Computed values

r2SCAN run on ZrNb2Tc (Immm), (103) surface finished: E_surf = 2.5 J m⁻²
r2SCAN run on CaGeO3 (C2/c, monoclinic) (remark: without LO-TO splitting) finished: ω_max(Γ) = 915 cm-1
r2SCAN run on SrIn2As2 (strontium indium arsenide) (P63/mmc, hexagonal) finished: shear elastic modulus = 33 GPa, Young's modulus of elasticity = 81 GPa
r²SCANh run on half-Heusler HfNiSn (F-43m) finished: mean atomic volume = 19 Å³/atom [experimental value: volume 18.76 Å³/atom (diffraction)]
r²SCAN+rVV10 run on Mg3Ni2Ga9 intermetallic (Immm, orthorhombic) finished: mass per unit volume = 6.10 g/cc, E_compound − E_competing phases = 53 meV per atom, cohesive energy per atom = 3.24 eV/atom, DOS at the Fermi level = 0.23 per eV per atom
r2SCAN run on Y3ReB7 (Cmcm) finished: mass per unit volume = 6.70 g/cc, E_compound − E_competing phases = -29 meV per atom, cohesive energy per atom = 6.42 eV/atom, DOS at the Fermi level = 0.30 per eV per atom
r2SCAN run on Y3Rh2Si3 (yttrium rhodium silicide) (Cmcm, orthorhombic) finished: bulk modulus B0 = 115 GPa
PBEsol run on Sr2Rh3Zn intermetallic (R-3m, rhombohedral) finished: mean atomic volume = 19 Å³/atom
r2SCAN run on FeRhO4 (iron rhodium oxide) (Cmmm, orthorhombic) finished: bulk modulus B0 = 182 GPa
HSE06, as a correction to r²SCAN+rVV10 run on Ge4(CO3)Br6·H2O (P21/m), (001) surface finished: IP_HSE06 = 6.57 eV
r²SCANh run on BiGa28Al3O48 (bismuth gallium aluminum oxide) (P1, triclinic) finished: magnetic moment per atom = 0.0 μB per atom
r2SCAN run on LuCuGa2 intermetallic (Cmcm, orthorhombic), (170) surface plane finished: WF = 4.1 eV